First-principles data

At the LDA level, VPtS2Se2 (P-3m1) shows a net magnetic moment μ of 0.1 μB/atom.

When unstrained Fe0.3333Co0.3333Ni0.3333 (alloy, Fm-3m) is measured, the saturation moment per atom is 1.7 μB (5 K, SQUID magnetometry). According to r2SCAN+rVV10, FeCoNi (P3m1, no. 156) (+2% [0001] uniaxial strain) has a net magnetic moment μ of 1.8 μB/atom.

At the PBEsol level, YFe4Al8 (I4/mmm) (+1.6% biaxial strain in the (001) plane, other dimensions held) shows a net magnetic moment μ of 0.4 μB/atom.

According to LAK, sarcopside-type Ni3P2O8 (+2% [010] uniaxial strain) has a net magnetic moment μ of 0.5 μB/atom.